Computed values

[ωB97M-V//ωB97X-D3(BJ)] gaseous Ru(CO)(N2), name: carbonyl(dinitrogen)ruthenium (remark: not checked against measurements; unsure, as CCSD(T) disagrees): vertical electron affinity EA_v = 0.97 eV, adiabatic electron affinity (EA_a) = 1.06 eV, anion vertical detachment energy = 1.16 eV
[rev-vdW-DF2//PBE0-D3(BJ)] the gas-phase reaction CH3CH2CH2N(CH3)CH3 → HN(CH3)2 + CH3CHCH2 (remark: the same calculation in ωB97M-V missed its lab check on main-group barriers): ΔH‡(298 K), single step = 257.6 kJ/mol
[PBEsol (partly with r2SCAN force constants) + T-matrix and Boltzmann transport] diamond cubic Si, Tiᵢ center, charge state +1, 3 unpaired electrons, free-carrier scattering neglected, defect concentration 1 × 10²⁰ cm⁻³, T = 300 K, RTA (remark: the same calculation in r2SCAN missed its lab check on dopants that give free carriers; leaves out scattering by the defect's spin or reorientation): frequency below which phonons carry 50% of the heat = 1.6 THz, phonon mean free path at 50% cumulative thermal conductivity = 1400 nm
[r2SCAN+rVV10] pristine copper (111) substrate, surface Cu atom (bonded to 9 Cu, and to O of the adsorbate; 0.1 Å above the adsorbate-free surface's top heavy atom) beside intact adsorbed acetic acid, adsorbed at an areal density of 1.14/nm²: shortest Cu–Cu bond length = 2.53 Å, d_max(Cu–Cu) = 2.58 Å, surface–adsorbate Cu–O bond length = 2.07 Å
[ωB97M-V//ωB97X-D3(BJ)] gas-phase ion-pair formation e⁻ + OsCp → Os⁺ + Cp⁻ + e⁻ (remark: not checked against measurements; a structure keeps a stray imaginary mode): thermochemical onset at 0 K = 9.81 eV
[ωB97M-V/SMD//B3LYP-D4 with no outer waters] aqueous [Ga(C3H5NO2S)(H2O)3]⁺, octahedral, singlet, ligand bound by 1 amine N, 1 carboxyl O and 1 thiol S; ligand, in any protonation state: L-cysteinate: WBI of the Ga–O bond to the ligand's carboxyl group = 0.41, Ga–ligand Wiberg bond order (amine N donor) = 0.40, Wiberg bond order from Ga to the ligand's thiol S = 0.82, lowest Ga–OH2 Wiberg bond index = 0.35, maximum Ga–OH₂ Wiberg bond index = 0.36
[rev-vdW-DF2] RuOF(ads) → RuO(ads) + F(ads) on Ru(0001) at a B precoverage of 23.6 nm⁻², A = 1.02 nm² (remark: this method missed its lab check on clean surfaces' barriers; the surface itself rearranges; the layer rearranges into a lower form than its reference; the layer has a lower arrangement that the search missed; the search may have missed a lower arrangement of the layer; only an estimate, as no saddle converged): reverse barrier referenced to the products adsorbed separately = 0.82 eV
[scalar-relativistic LDA] an isolated pair of neutral Be and Tl atoms, lowest electronic state found, classical scattering by the repulsive part of the potential, by centre-of-mass energy (remark: not checked against measurements): MTCS at 100 eV = 2.66 Å², MTCS at 300 eV = 1.49 Å², MTCS at 1000 eV = 0.682 Å², MTCS at 3000 eV = 0.299 Å²
[CCSD(T)//ωB97X-D3(BJ)] the gas-phase dissociation BHBr → BH + Br (remark: not checked against measurements): ΔE_diss(0 K) = 3.49 eV
[r2SCAN meta-GGA] amorphous InGaZnO₄, Ga atom (bonded to 4 O; 2.05 Å from the defect) at an O vacancy (charge +2; the missing O was bonded to 2 In, 1 Ga and 1 Zn; nearest metals Ga at 2.1 Å, In at 2.4 Å, Zn at 2.6 Å, In at 2.8 Å and Zn at 3.2 Å) (remark: such values missed their lab check; a learned potential made the glass; includes a lasting rearrangement of the glass): quadrupole interaction constant C_Q of the ⁷¹Ga nucleus = 18.9 MHz, asymmetry parameter η of the electric field gradient tensor = 0.19
[r2SCAN ΔSCF on r2SCAN+rVV10 geometries] Mo(110) with half a monolayer of O adsorbed at three-fold hollows in a (2×1) pattern, surface Mo atom (bonded to 10 Mo, and to O of the adsorbate; 1.2 Å below the adsorbate-free surface's top heavy atom) beside reacted Si(OEt)4 (split into C6H15O3Si (on Mo and O) and C2H5O (on Mo)), adsorbed at an areal density of 0.89/nm² (remark: its lab check passed, but had no case like this; other products may be lower): E_B(Mo 3d5/2) (E_F = 0, calibrated to one experimental line) = 227.82 eV, E_B(Mo 3d5/2) − E_B(substrate Mo 3d5/2) = -0.08 eV, Mo 3d5/2 BE shift from the substrate line (initial-state part only) = 0.04 eV, Mo 3d5/2 final-state shift vs. the substrate line = -0.12 eV
[B2GP-PLYP-D3(BJ)//ωB97X-D3(BJ)] the gas-phase dissociative electron attachment e⁻ + Sn(allyl)Cl3 → Sn(allyl)Cl2⁻ + Cl (remark: not checked against measurements): thermochemical onset at 0 K = 0.34 eV
[optB88-vdW//rev-vdW-DF2] the reaction TiBr4(g) + 13 AlH(CH3)2(g) → Al3Ti(s) + 6 Al(CH3)3(g) + 4 Al(CH3)2Br(g) + 13/2 H2(g) (remark: this method missed its lab check, putting depositions too far uphill): reaction energy from total electronic energies = -6.69 eV, ΔG at 200 °C with each gas at 1 bar = -6.68 eV, ΔG at 300 °C with each gas at 1 bar = -6.74 eV, ΔG at 400 °C with each gas at 1 bar = -6.80 eV
[BEEF-vdW on rescaled rev-vdW-DF2 geometries] B in place of one Al atom in the top plane of the Al/Co-terminated CoAl(110) surface (remark: the same calculation in rev-vdW-DF2 missed its lab check on pure metals): reaction energy of B-for-Al substitution by BH₃ gas, with 3/2 H₂(g) and solid Al as by-products = 0.84 eV, segregation energy E_seg with respect to the same type of site at a depth of 4.1 Å (negative if this site is favoured) = -0.24 eV
[r2SCAN ΔSCF on r2SCAN+rVV10 geometries] amorphous Al2O3 with 7.2 F per nm², C atom (bonded to 2 H, C and S) of intact adsorbed EtSH, coverage 0.90 per nm² (remark: its lab check passed, but had no case like this; one small patch, and a learned potential made the glass; the surface is metastable, as it has a lower form; a bond of the surface opens): C 1s BE (vs. E_vac of the adsorbate-free surface, one-point calibration to experiment) = 292.22 eV
[transition-state theory on optB88-vdW//r2SCAN+rVV10] a-Si₃N₄ surface bearing 4.3 NH₂ groups and 4.3 NH groups per nm², reaction N-H* + HfCp2Me2 → N-Hf(C5H5)2Me* + CH4 (HfCp2Me2 = bis(cyclopentadienyl)dimethylhafnium) at a full inhibitor layer of acetylacetone (enol) (bound by Hacac + NH2* → C5H7O2* + NH3; 3.4 per nm²), less one molecule per cell,, 1.16 nm² slab cell, gas phase at 10 Pa (remark: not checked against measurements; its edge-sharing tetrahedra may be unusually reactive; one patch of a glass that a learned potential made; the slab has a lower form; with estimated vibrations): Arrhenius activation energy of the reaction from the adsorbed state at 250 °C = 2.70 eV, common logarithm of the forward reaction rate coefficient (per second, from the adsorbed state) at 250 °C = -15.1, log10 k_r (reverse reaction, k_r in s⁻¹) at 250 °C = -2.7, log10 of the reactive uptake coefficient at 250 °C = -24.0
[harmonic transition-state theory on r2SCAN+rVV10//rev-vdW-DF2] reaction Rh(acac)(CO)2* → Rh(CO)2* + acac* on Si-terminated MnP-type RhSi(011) (axes b < a < c), acac: acetylacetonate (remark: the same calculation in rev-vdW-DF2 missed its lab check on barriers): log10 of the forward rate constant in s⁻¹ at 200 °C = 10.9, log10 of the forward rate constant in s⁻¹ at 300 °C = 11.3, log10 of the forward rate constant in s⁻¹ at 400 °C = 11.5, log10 k_b (s⁻¹ per site, unit coverages) at 300 °C = 4.2, log10 of the reaction probability per incident gas molecule at 300 °C = 0.0
[HSE06 hybrid DFT] near-interface oxygen vacancy in a-SiO₂/a-InGaZnO₄, 6.4 Å into the amorphous InGaZnO4 from interface 1, total charge 0, reaction: the O vacancy + H2 → 2 H on its cations (remark: one path at one site in one model; not checked against measurements): backward barrier = 1.32 eV
[rev-vdW-DF2] rhombohedral Al₄C₃ (R3̄m, No. 166): average volume per atom = 12 Å3/atom; vs measured: volume = 11.42 Å³/atom (diffraction)
[transition-state theory on r2SCAN+rVV10] clean (0001) surface of cobalt, tetrakis(dimethylamido)hafnium adsorbed on a full inhibitor layer of acetic acid (bound by AcOH → C2H3O2* + ½ H2; 6.8 per nm²), 1.47 nm² slab cell, gas phase at 10 Pa (remark: not checked against measurements; with estimated vibrations): log10 θ_mol,eq (fractional, non-reactive) at 250 °C = -11.5
[r2SCAN meta-GGA] a-InGaZnO (In:Ga:Zn = 5:1:3), O atom (bonded to 1 In, 1 Ga and 2 Zn; 2.78 Å from the defect) at an O vacancy (charge 0; the missing O was bonded to 2 In, 1 Ga and 1 Zn; nearest metals Ga at 1.7 Å, Zn at 1.7 Å, In at 2.5 Å, In at 3.0 Å and Ga at 3.5 Å) (remark: not checked against measurements; a learned potential made the glass; with the core hole its sign may differ): initial-state contribution to the O 1s binding energy shift from the average over O atoms in the defect-free film = -0.39 eV, initial-state O 1s core-level binding energy shift relative to the same atom in the defect-free structure = -0.17 eV
[r2SCAN+rVV10] polar o-HfO₂ with 18.8% of the cations replaced by Nd and 4.69% of the O sites left vacant as compensation, cell and ions relaxed to zero stress, single Hf₂₆Nd₆O₆₁ SQS cell (remark: the polar phase is strongly distorted): average Bader charge per Nd atom = 2.21 e, average Bader charge per Hf atom = 2.71 e, average Bader charge per O atom = -1.37 e
[r2SCAN+rVV10] SiBr4 adsorbed on bare TiN(100), coverage 0.86 per nm², reacted: split into SiBr3 (on Ti) and Br (on Ti), 1 Br-Si bond opened (remark: this method missed its lab check; other products may be lower): reactive adsorption energy relative to the gas-phase molecule (negative = exothermic) = -3.15 eV
[PBE0-D3(BJ)//ωB97X-D3(BJ)] gas-phase ion-pair formation e⁻ + Fe(CO)4(NCMe) → Fe(CO)3(NCMe)⁻ + CO⁺ + e⁻, NCMe: acetonitrile (remark: not checked against measurements; the double hybrid and the other functionals disagree): thermochemical onset at 0 K = 14.25 eV
[HSE06 hybrid DFT] B1 MgO, V_Mg-Hᵢ pair, charge +1, spin 1, about Cs symmetry, nucleus: O with 5 Mg at 2.05 to 2.09 Å, 3.03 Å from the atom with the most spin, mean of 2 alike (remark: HSE06, which gave the structure, may spread the hole too far): principal component of A(¹⁷O) with the smallest absolute value = 1.53 MHz, intermediate-magnitude principal value of the ¹⁷O hyperfine tensor = 3.59 MHz, largest-magnitude principal value of the ¹⁷O hyperfine tensor = -23.4 MHz, core-polarisation term of the isotropic ¹⁷O HFCC = 8.07 MHz
[PBE0-D3(BJ)//ωB97X-D3(BJ)] the gas-phase dissociative electron attachment e⁻ + HiPr-fmd → iPr-fmd + H⁻, parent molecule: N,N'-diisopropylformamidine (remark: not checked against measurements): thermochemical onset at 0 K = 3.37 eV
[r2SCAN meta-GGA] chlorine at the coincidence-lattice interface of copper (111) with the tantalum-terminated (0001) face of WC-type TaN, solute at an Cu site, 1.1 Å from the interface plane, 0.66 nm² of interface per solute atom, matching 4:3 surface unit cells, rotated 30°, TaN at -0.6% and -0.6% strain (remark: not checked against measurements; an idealized interface, with no sites tried inside the TaN): dopant or impurity segregation energy, bulk Cu substitutional site as zero (negative if trapped) = -0.24 eV
[r2SCAN meta-GGA] a-InGaZnO (In:Ga:Zn = 1:3:2), In atom (bonded to 6 O; 2.42 Å from the defect) at interstitial H (charge +1; as a hydroxyl; nearest metals Zn at 2.4 Å, In at 2.4 Å, Zn at 2.5 Å, Zn at 2.7 Å and Zn at 2.7 Å) (remark: not checked against measurements; a learned potential made the glass; without the cell's charged background, about 0.2 eV higher per unit of positive charge; with the core hole its sign may differ): initial-state contribution to the In 1s binding energy shift from the average over In atoms in the defect-free film = 0.05 eV, initial-state In 1s core-level binding energy shift relative to the same atom in the defect-free structure = 0.36 eV
[ωB97M-V/C-PCM//B3LYP-D4 with no outer waters] binding of Cl⁻ to [NiCl₃(H₂O)₃]⁻ in water to give [NiCl₄(H₂O)₂]²⁻ and H₂O (remark: the same calculation in ωB97M-V/SMD missed its lab check; a species may have a lower form): log10 of the stability constant at 25 °C = -1.6
[r2SCAN+rVV10] O₃/(2×2)-O/Ir(111) with a quarter monolayer of fcc-site O, associative (non-dissociative) adsorption at 0.98 nm⁻² (remark: at best metastable, as a reacted form is lower in r2SCAN+rVV10): shortest O(adsorbate)-Ir(surface) bond length = 1.94 Å, largest adsorption-induced change in O-O bond length = 0.172 Å
[r2SCAN-D4//ωB97X-D3(BJ)] the gas-phase dissociative electron attachment e⁻ + PBr → P⁻ + Br (remark: not checked against measurements): thermochemical onset at 0 K = 2.18 eV
[r2SCAN on r2SCAN+rVV10 geometries] dried amorphous SiO2, with strained, exposed Si and 1.4 free OH per nm², C atom (bonded to 3 H and C; one of 4 alike) of intact adsorbed SiH3(NiPr2), coverage 0.69 per nm² (remark: one small patch, and a learned potential made the glass; the surface is metastable, as it has a lower form; at best metastable, as a reacted form is lower): ground-state partial charge on C from Bader analysis = -0.01 e, final-state partial charge on C from Bader analysis, including the charge of the core hole = -1.15 e, ΔN_Bader of the adsorbate (core-hole state minus ground state, overestimates charge transfer) = 0.07, range of initial-state C 1s core-level shifts among like atoms (max − min) = 0.35 eV